Calculated properties

orthorhombic Cs12CrIr3F28 (Immm, no. 71) by r²SCAN -> density 5.09 g/cm³, energy above competing phases 0 meV/atom, cohesive energy 3.95 eV/atom
Ba2AsS3I (Pnma), (101) surface by r2SCAN+rVV10 -> surface energy 0.44 J/m2
Mg4ZnO5 (C2/m), (101) surface by the study of adsorption in HSE06 (starting from r2SCAN's structures) (remark: at this coverage) -> adsorption energy of H by HSE06 1.522 eV
Cu8Cd3PdSn4Te8Se8 (Imm2) by r2SCAN+rVV10 -> density 6.05 g/cm³, energy above competing phases 62 meV/atom, cohesive energy 3.32 eV/atom, states at Fermi level 0.27 per eV per atom
rhombohedral V5Al2C3 (R-3m, no. 166), compare: mixture by PBEsol -> volume in PBEsol 11.10 Å³ per atom, formation energy in PBEsol -0.585 eV per atom
Zr2InC MAX phase, no spin by r²SCAN -> volume 18.4 Å³/atom
V2SiO4 (Pnma) by r²SCAN -> formation energy -2.57 eV/atom
Sm2ErGa2 (P4/mbm), (101) surface by r²SCAN -> surface energy 1.30 J/m2
Tl4GeS4 (Cc) by r²SCAN -> density 6.54 g/cm³, energy above competing phases -27 meV/atom, cohesive energy 3.17 eV/atom; vs observed: Tl4GeS4 (monoclinic): density = 6.83 g/cm³ (X-ray density)
Ruddlesden-Popper Ba2PbO4 (I4/mmm) by r2SCAN+rVV10 -> density 7.39 g/cm³, energy above competing phases -21 meV/atom, cohesive energy 5.00 eV/atom; vs observed: density = 7.34 g/cm³ (tetragonal)
Co7Ir3 (Amm2) by r²SCAN -> volume 12.1 Å³/atom
RbPt4Ge4 (I4/m), (100) surface by RPBE -> adsorption energy of C by RPBE 3.437 eV, adsorption energy of CH3 by RPBE 0.51 eV, adsorption energy of C less that of CH3 by RPBE 2.93 eV
orthorhombic YCrO3 (Pnma, no. 62) by r2SCAN+U+rVV10 -> formation energy -3.24 eV/atom
monoclinic Bi2WO6 (C2/m, no. 12) by r2SCAN+rVV10 -> volume 13.7 Å³/atom; vs observed: volume = 14.40 Å³/atom (diffraction)
orthorhombic La3BiCu2O8 (Amm2, no. 38), (110) slab by r²SCAN -> surface energy 1.03 J/m2
CuHgSeCl (Pbam) by r²SCAN -> formation energy -0.47 eV/atom
orthorhombic CsCr3O8 (Pnma, no. 62) by r2SCAN+U -> net magnetic moment 0.00 μB/atom
α-P4S4 by r2SCAN+rVV10 -> bulk modulus 13 GPa
rhombohedral Ni4Cu3 (R-3m, no. 166) by r²SCAN (remark: the magnetic order is undecided) -> largest atomic moment 0.82 μB, magnetisation 0.00 T, size of the spin polarisation at Fermi level 0.00 %, lead of parallel spins over the best other order 0.0 meV per magnetic atom
tetragonal TlPO3 (P-421c, no. 114) by HSE06 with spin-orbit coupling where it matters, over all directions -> mean electron effective mass 0.88 m_e
orthorhombic AgMg2GaS4 (Pmn21, no. 31) by r2SCAN+rVV10 -> volume 21.9 Å³/atom
Ba2SiSe2S2 (P21/m) by r2SCAN+rVV10 -> volume 28.3 Å³/atom
cubic La3GaC (Pm-3m, no. 221) by r²SCAN -> shear modulus 37 GPa, Young's modulus 92 GPa
monoclinic Sc4Rh2In5 (P2/m, no. 10), (001) slab by r²SCAN -> work function 3.81 eV
monoclinic Zn4Ni5Te3O18 (C2/c, no. 15), neutral missing O atom, O-rich by r2SCAN+U -> formation energy 2.97 eV
CaCu4Al8 (I4/mmm), (310) surface by r²SCAN -> surface energy 1.28 J/m2
hexagonal Mg2In (P-62m, no. 189), (10-11) slab by r²SCAN -> surface energy 0.61 J/m2
hexagonal WB4 (P63/mmc, no. 194) by PBEsol -> density 9.23 g/cm³, energy above competing phases -11 meV/atom, states at Fermi level 0.10 per eV per atom
hexagonal Hf6CoAl2 (P-62m, no. 189) by r²SCAN -> shear modulus 70 GPa, Young's modulus 177 GPa
hexagonal Al3BC (P63cm, no. 185) by r²SCAN -> density 2.86 g/cm³, energy above competing phases -77 meV/atom, cohesive energy 5.11 eV/atom
patronite VS4, (13-1) slab by r2SCAN+rVV10 -> surface energy 0.18 J/m2
hexagonal NaBa3O (P63/mmc, no. 194) by r²SCAN -> volume 41.8 Å³/atom